DFT results

At the HSE level, InAl4As5 (Imm2) shows a calculated electronic band gap of 1.89 eV.

At the Meep, on r2SCAN level, Fe3Co4Ge2 (P-3m1) shows a WGP extinction ratio at 248 nm of 26.9 dB and a wire-grid polarizer transmittance at 248 nm of 44 %.

According to r²SCAN, KPrTe2 (R-3m) has a modulus of rigidity (G) of 17 GPa and a modulus of elasticity of 43 GPa.

At the r²SCAN level, Sc3Te2Se2 (C2/m) shows an incompressibility of 54 GPa.

According to r²SCAN, SrGe(PO4)2 (C2/m) has a lowest Grüneisen coefficient of Brillouin-zone-centre vibrations with frequencies exceeding 50 cm⁻¹ of 0.14, a Gruneisen parameter of the highest-frequency Gamma-point phonon of 0.25, a frequency shift per unit pressure of the highest Gamma-point phonon of 3.97 cm⁻¹ per GPa, a highest Γ-point phonon frequency without LO–TO splitting of 1211 cm⁻¹, a frequency–pressure slope of the highest-lying Raman line of 3.97 cm⁻¹ per GPa and a bulk modulus under hydrostatic pressure of 77 GPa.

According to r²SCAN, ordered CuBTe1.5Se0.5 (C2) has a mass density of 6.21 g/cm³, a signed distance to the hull of all other phases (positive above) of 172 meV/atom and a cohesive energy of 3.64 eV per atom.

According to r2SCAN+rVV10, Sc3CAs (Cmcm) has a net magnetization of 0.00 μ_B/atom.

In the lab, LaHg2 (P6/mmm) shows a volume of 25.83 Å³/atom (diffraction). According to vdW-DF-cx, LaHg2 (P6/mmm) has an atomic volume of 25.2 Å³ per atom.

According to r²SCAN, Sc3TiNi4 (P4/mmm) has a bandwidth of hyperbolic dispersion of 0.00 eV, a metric chroma (C*) of 7, a L* value of 66, an a* of 4, a yellowness (b*) of -6 and a minimum ħω_p over polarizations of 3.00 eV.

According to time-dependent r2SCAN, Al2Si2O7 (C2/c) has a position of the main maximum of −Im(1/ε) in TD-DFT of 25.1 eV.

According to PBEsol, for the best-conducting or the mean polarisation, Sr2NiSi (R3m) (wavelength: 555, thickness: 200) (remark: above a zero of ε1 at 3.42 eV that is too damped to count) has a lowest plasmon energy (best-conducting or mean polarization) of 10.53 eV.

At the Boltzmann equation in PET-MAD, on a structure that the potential relaxed and DFT didn't level, TiSn2O6 (P4_2/mnm) (temperature: 300) shows an average lattice thermal conductivity at 300 K from the Boltzmann transport equation with a machine-learned potential of 19.14 W/m·K, a largest principal value of the lattice thermal conductivity tensor at 300 K (machine learning interatomic potential, phonon BTE) of 20.16 W/m·K, a lattice contribution to the thermal conductivity at 300 K, minimized over direction (Boltzmann equation, ML interatomic potential) of 18.62 W/m·K, a max-to-min anisotropy ratio of the phonon thermal conductivity at 300 K from BTE calculations with a machine-learned force field of 1.08, a κL,avg (300 K, isotopically pure, BTE, MLIP) of 19.65 W/m·K and a phonon ⟨Γ/ω⟩ at 300 K (MLIP, BTE) of 1.34 %.

According to r²SCAN, a (100)-oriented surface of Cu2MnTe3 (Imm2) has a WF of 5.21 eV.

At the GGA-PBEsol level, Ag3TeSe4 (Cmmm) (wavelength: 633, thickness: 10) shows a minimum ħω_p over polarizations of 4.68 eV, an intermediate principal plasma energy normalized to the largest of 0.99, a reflectance at 633 nm of 71 %, a LSPR quality factor −ε′/ε″ (λ = 633 nm) of 0.76, a L* value of 87 and an a* of -2.

Experiment gives Cr2B (I4/mcm) a volume of 9.67 Å³/atom (diffraction). At the revTPSS level, CuAl2-type Cr2B shows an atomic volume of 9.2 Å³ per atom.

According to r²SCAN, NdTh2As3 (Immm) has an intraband plasma energy at the r2SCAN level of 4.75 eV, a line resistivity at 8 nm linewidth and 300 K (square cross-section, r2SCAN) of 28.4 μΩ-cm, a phonon-limited resistivity at 77 K from the Ziman formula (r2SCAN) of 3.00 μΩ-cm, a r2SCAN Drude scattering time τ at 300 K of 12.8 fs, a r2SCAN phonon-limited TCR at 300 K of 0.353 % per K and a resistivity anisotropy ρ_max/ρ_min of 1.10.

At the HSEsol level, Cs2Te2 (Pbam) shows a calculated electronic band gap of 1.79 eV.

At the r²SCAN level, the (001) surface of SrZrSe3 (Pnma) shows a surface formation energy of 0.43 J m⁻².

At the r²SCAN level, ScMn2Pd9 (P4/mmm) shows a maximum local magnetic moment of 4.18 μB, a spontaneous magnetization of 0.00 T, a magnitude of the spin polarization at the Fermi level of 0.00 % and an E(lowest non-FM order) − E(FM) of -10 meV per magnetic atom.

At the r²SCAN level, La2Zr2O7 (C2/m) shows an electronic part of the relative permittivity at the r²SCAN level of 3.60.

At the GGA-PBEsol level, MgVB4 (P6/mmm) shows a formation energy per atom of -0.46 eV per atom.

At the HSE level, zinc-blende InP (F-43m) shows a net magnetization of 0.00 μ_B/atom.

At the r²SCAN level, GdAgTe2 (P-42_1m) shows a modulus of rigidity (G) of 21 GPa and a modulus of elasticity of 54 GPa.

At the r²SCAN level, MgFeCrO4 (Imma) shows a mass density of 4.42 g/cm³, a signed distance to the hull of all other phases (positive above) of 36 meV/atom and a cohesive energy of 5.35 eV per atom.

According to r²SCAN, the (010) surface of CuCd3InS5 (P1) has a surface formation energy of 0.42 J m⁻².

According to Meep, on r2SCAN, Ti5H (Cmmm) has a WGP extinction ratio at 193 nm of 10.2 dB and a wire-grid polarizer transmittance at 193 nm of 23 %.

At the r2SCAN, for the best-conducting or the mean polarisation level, LaReN3 (R-3c) shows a lowest plasmon energy (best-conducting or mean polarization) of 1.34 eV.

At the AMSET without the carriers' screening of phonons (r2SCAN's bands fitted to HSE06's, with spin-orbit coupling) level, pyrite-type CdS2 shows a Fröhlich scattering fraction for electrons in the impurity-free crystal at 900 K of 94 %, an AMSET n-type PF_best/PF_worst at 900 K and the optimal doping for the best axis of 1.0, a maximum n-type power factor along the best axis at 900 K (AMSET) of 16.1 μW/(cm K²), an electrical conductivity at an electron concentration of 10¹⁹ cm⁻³ and 900 K (AMSET) of 7 S/cm and an AMSET-calculated mobility at 900 K for an electron concentration of 10¹⁹ cm⁻³ of 4 cm²/Vs.

According to r²SCAN, a (110)-oriented surface of sodalite-type Cd4Al6O12Te has an IP of 5.57 eV.

At the G0W0@r2SCAN level, CaHgO2 (R-3m) (start: r²SCAN, carriers: electrons) shows a me* (G0W0, lightest direction) of 0.47 m₀, a G0W0 electron effective mass along the heaviest direction of 2.55 m₀, an assured conduction-band density of states effective mass in the G0W0 approximation of 2.41 m₀, a G0W0 Fermi surface complexity factor for electrons of 7.2 and an assured electron Fermi-surface complexity factor Nv*K* at the G₀W₀ level of 7.2.

According to r2SCAN+rVV10, AgCuZnSiTe4 (I-4) (temperature: 300) has a max. principal κL (300 K, BTE, r2SCAN) of 3.53 W/m·K, an isotopically pure average lattice thermal conductivity at 300 K (r2SCAN, BTE) of 3.40 W/m·K, a four-phonon contribution to the total scattering rate of heat-carrying phonons at 300 K (BTE, r2SCAN) of 18.3 %, a thermal-conductivity-weighted median phonon mean free path at 300 K from r2SCAN BTE calculations of 99.8 nm, a r2SCAN-BTE κl ∥ a at 300 K of 3.53 W/m·K and a b-axis lattice thermal conductivity at 300 K from the Boltzmann transport equation with r2SCAN of 3.53 W/m·K.

At the HSE level, ZrSnO3 (R-3) shows a calculated electronic band gap of 3.16 eV.